DFT (PBEsol) run on MgIn2Te4 (P-42m) finished: ΔHf = -0.43 eV/atom
DFT (r2SCAN) run on Ti₁₉C₁₆O₄ (P3̄m1, No. 164) finished: ΔHf = -1.34 eV/atom
hybrid DFT (HSE06) run on GaAl₇N₈ (Cm, No. 8) finished: theoretical electronic band gap Eg with SOC included = 5.23 eV
hybrid DFT (HSE06) run on Pb₂ZnTeO₆ (Fm3̄m, No. 225) finished: theoretical band gap = 3.01 eV
DFT (r2SCAN) run on PbCd₇Cl₁₂F₆ (P312, No. 149) finished: K0 = 15 GPa
DFT (r2SCAN) run on Ni₂Pt (P2₁/m, No. 11) finished: density = 13.88 g/cm^3, energy relative to competing phases = 26 meV per atom, cohesive energy Ec = 5.07 eV/atom, DOS at EF = 0.79 per eV per atom
DFT (r2SCAN) run on MgCdZn2S4 (Pmm2) finished: K0 = 68 GPa
RPA, on RPBE's structures run on ScNiB3 (R-3m), (0001) surface, sites: 1 finished: RPA adsorption energy of H = -0.12 eV, adsorption energy of OH in the random phase approximation = 0.23 eV, E_ads(H) − E_ads(OH) (RPA) = -0.34 eV
DFT (r2SCAN) run on YFe₂Si₂ (I4/mmm, No. 139) finished: ΔHf = -0.58 eV/atom
DFT (r2SCAN) run on Ca2CuSi3 (P6/mmm), (0001) surface finished: surface energy per unit area = 1.21 J/m²
DFT (r2SCAN) run on TiAu₂ (I4/mmm, No. 139) finished: ΔHf = -0.48 eV/atom
r²SCAN+D4 run on GaTiTeSe₂Cl (P3̄m1, No. 164) finished: energy relative to competing phases = 67 meV per atom
DFT (r2SCAN) run on BiAuTe (210) surface (P2₁3, No. 198) finished: E_vac − EF = 4.54 eV
r²SCANh run on NaBeN (Cmce, No. 64) finished: volume = 10.7 A^3/atom
HSEsol run on Tl2Ge2O5 (C2) finished: magnetic moment per atom = 0.00 Bohr magnetons per atom
DFT (r2SCAN) run on Ru2MnGe (Fm-3m) finished: shear modulus G = 127 GPa, Young's modulus = 324 GPa
DFT (r2SCAN) run on Ta₄Fe₃CoSi₄ (101) surface (Pm, No. 6), slab: large finished: meta-GGA (r2SCAN) adsorption energy for *H = -1.06 eV
DFT (r2SCAN) run on Sc2WB3 (Cmcm) finished: ΔHf = -0.53 eV/atom
DFT (r2SCAN) run on Ti₁₀Si₃B₁₇ (Cmcm, No. 63) finished: ΔHf = -0.99 eV/atom
DFT (r2SCAN) run on Cu₃ZnInSnO₆ (P6₃22, No. 182) (remark: no self-trapped carrier was found) finished: stabilization energy due to electron self-trapping = 0.00 eV
DFT (r2SCAN) run on MoSn₁₆Ge₁₅Si₃₁As (P1, No. 1) finished: energy relative to competing phases = 167 meV per atom, cohesive energy Ec = 3.98 eV/atom
r²SCAN+rVV10 run on TeO₂ (I4₁/a, No. 88) finished: ΔHf = -1.08 eV/atom; vs experiment: TeO2 (tetragonal, P41212): formation enthalpy -316.3 kJ/mol, or -1.093 eV/atom (298 K)
DFT (r2SCAN) run on Be₄ThN₄ (I4/m, No. 87) finished: density = 6.78 g/cm^3, cohesive energy Ec = 5.72 eV/atom
DFT (r2SCAN) run on Mg2Pd2PtBi (P4/nmm) finished: ΔHf = -0.57 eV/atom
DFT (r2SCAN) run on Cs₂NaBiO₃ (110) surface (P2₁3, No. 198) finished: ionisation energy = 3.80 eV
DFT (r2SCAN) run on Ta₅W₂C₅ (P4/nmm, No. 129) finished: ΔHf = -0.57 eV/atom
RPBE run on CaMn₂O₄ (Fdd2, No. 43), compare: structure finished: RPBE equilibrium volume = 12.78 A^3/atom, energy of formation E_f at the RPBE level = -1.982 eV/atom, maximum local magnetic moment (RPBE) = 3.07 Bohr magnetons; vs experiment: CaMn2O4 (Pbcm): volume 10.84 Å³/atom (280 K, diffraction)
DFT (r2SCAN) run on BaZr₄Tc₃Sb (Cmmm, No. 65) finished: ΔHf = -0.57 eV/atom
DFT (r2SCAN) run on Ba₂Mg₂Zn₂B₃As₄N₃ (P321, No. 150) finished: ΔHf = -1.06 eV/atom
DFT (r2SCAN) run on Ni₁₆Ge₁₅Te (Amm2, No. 38) finished: volume = 14.0 A^3/atom
DFT (r2SCAN) run on Ta₆Au₅C₄ (R3̄m, No. 166) finished: K0 = 215 GPa
r²SCAN+rVV10 run on Sn₂BiTe (R3̄m, No. 166) finished: K0 = 51 GPa